We ran r2SCAN on Ga3AlSb3As (Cm, monoclinic) and found that its E_f is -0.3 eV/atom. When Ru5Ni (P-6m2) is calculated with OFR2, the V/N is 13 Å³/atom. We ran PBEsol on MgZn2Se3 (Cmc21) (remark: without LO-TO splitting) and found that its maximum zone-center phonon frequency (no LO-TO splitting) is 278 1/cm. We ran HSE06 on Li2SrSnTe2Se2 (Fmm2) (remark: doubtful: it includes the strain energy of another functional's geometry) and found that its enthalpy of mixing ΔH_mix from the I-42m end members Li2SrSnSe4 and Li2SrSnTe4 is 16.72 meV per atom. When CsRb2MgI5 (Immm, orthorhombic) is calculated with r2SCAN, the calculated bandgap is 3.6 eV. We ran rev-vdW-DF2 on InBiO2 (P63/mmc) and found that its V/N is 17 Å³/atom. We ran PBEsol on BaNi2Ge2O7 (I4/mmm, tetragonal) (remark: not the ground state; without LO-TO splitting) and found that its maximum zone-center phonon frequency (no LO-TO splitting) is 633 1/cm. When FeSi (Pm-3m) (at 9 GPa) is calculated with r2SCAN, the K0 is 312 GPa. Measurements on FeSi (Pm-3m) find a bulk modulus of 225 GPa (powder, experimental equation of state to 67 GPa). When BaCaIn2Al2Te8 (P422) is calculated with r2SCAN, the lowest zone-centre optic mode frequency (negative when imaginary) is 41.36 1/cm, the mean electronic dielectric constant ε∞ is 7.394 and the directionally averaged long-wavelength refractive index is 2.719. When Au2Si (Cmcm) is calculated with r2SCAN, the V/N is 19 Å³/atom. When Al6PAs5 (P-4m2, tetragonal) is calculated with PBEsol, the elastic stiffness coefficient c13 is 56.38 GPa, the elastic stiffness coefficient c33 is 110.5 GPa, the elastic stiffness coefficient c44 is 52.44 GPa, the Poisson's ratio (Hill) is 0.271, the empirically predicted hardness HV is 6.104 GPa and the polycrystalline longitudinal sound velocity is 6.067 km/s. We ran r2SCAN on Na2AgF3 (Immm, orthorhombic) and found that its lowest zone-centre optic mode frequency (negative when imaginary) is 77.76 1/cm, its mean electronic dielectric constant ε∞ is 2.395 and its directionally averaged long-wavelength refractive index is 1.548. We ran sX-LDA on PtN2 (Pa-3) (+0.75% uniaxial strain along [001]) and found that its calculated Eg (direct) is 2.014 eV. We ran HSEsol on TiPt4Al3 (P4/mmm) and found that its calculated bandgap is 0.0 eV. We ran LDA on Co3InC (Pm-3m, cubic) and found that its DOS near EF (about ±0.4 eV) is 0.836 states/eV per atom. We ran SevenNet-0 (machine-learned potential) on C49-titanium disilicide ((100) biaxial strain, ε = -2%) and found that its lowest zone-centre optic mode frequency (negative when imaginary) is 99.84 1/cm. We ran OFR2 on YNi4Sn (Cmmm, orthorhombic) and found that its DOS near EF (about ±0.2 eV) is 0.773 states/eV per atom. We ran PET-OMat-S (machine-learned potential) on CaLaYAg (P4mm, tetragonal) and found that its arithmetic mean of the Voigt and Reuss shear moduli is 14.59 GPa, its aggregate Young's modulus Y (VRH) is 37.24 GPa, its elastic stiffness coefficient c11 is 50.17 GPa, its elastic stiffness coefficient c12 is 15.56 GPa, its elastic stiffness coefficient c13 is 21.41 GPa and its elastic stiffness coefficient c33 is 34.25 GPa. When Li8Po3Te (Pm-3m, cubic) is calculated with r2SCAN, the static relative permittivity is 9. We ran OFR2 on ordered Si0.5Ge0.25Sn0.25 (R3m, rhombohedral) (2 GPa) (remark: doubtful: the gap is so narrow that the bands may be crossed or inverted) and found that its calculated Eg (direct) is 0.230 eV. We ran r2SCAN on SrCa5Te6 (C2/m, monoclinic) (remark: without LO-TO splitting) and found that its maximum zone-center phonon frequency (no LO-TO splitting) is 213 1/cm. When AuGaTe2 (I-42d, tetragonal) (fixed AgGaTe2 cell) is calculated with PBEsol (remark: without LO-TO splitting), the maximum zone-center phonon frequency (no LO-TO splitting) is 193 1/cm. When B3 beryllium telluride (under uniaxial strain of +1.5% in the [001] direction) is calculated with N12-SX, the calculated Eg (direct) is 4.388 eV. Experimentally, unstrained BeTe (F-43m) has a smallest direct gap of 4.2 eV. We ran PBEsol on MnFePt (Imm2, orthorhombic) (remark: not the ground state) and found that its K0 is 120 GPa. When Cs2ZnCl4 (I4/mmm) is calculated with PET-OMat-S (machine-learned potential), the lowest zone-centre optic mode frequency (negative when imaginary) is -79.90 1/cm. When ordered In0.4Al0.6N (R-3m, rhombohedral) (under uniaxial strain of -1% in the [11-20] direction) is calculated with PBEsol, the calculated Eg (direct) is 2.350 eV. We ran r2SCAN on Pt8Ni2ZnHg (I4/mmm, tetragonal) (remark: without LO-TO splitting) and found that its maximum zone-center phonon frequency (no LO-TO splitting) is 242 1/cm. We ran HSE06 on VCoGa2 (P4/mmm, tetragonal) and found that its K0 is 181 GPa. We ran PET-OMat-S (machine-learned potential) on Mg3Y3CuSi2 (P-62m, hexagonal) and found that its K0 is 69 GPa. When Pb2SnSSe2 (I4mm) is calculated with PBEsol, the elastic stiffness coefficient c44 is 16.41 GPa, the Poisson's ratio (Hill) is 0.271, the polycrystalline longitudinal sound velocity is 3.568 km/s, the transverse wave speed cT in a polycrystalline solid is 2.001 km/s and the ΘD (elastic) is 221.5 K. We ran r2SCAN on ordered GeS0.8Te0.2 (C2/m, monoclinic) and found that its density is 4.777 g/cm³, its ⟨dNN⟩ is 2.560 angstrom, its unit-cell parameter a is 12.98 angstrom, its length of lattice vector b is 3.906 angstrom, its c-axis lattice parameter is 9.718 angstrom and its cell angle beta (conventional cell) is 119.1 °. When Sc4ZrZn (P4/mmm, tetragonal) is calculated with HSE06, the V/N is 23 Å³/atom.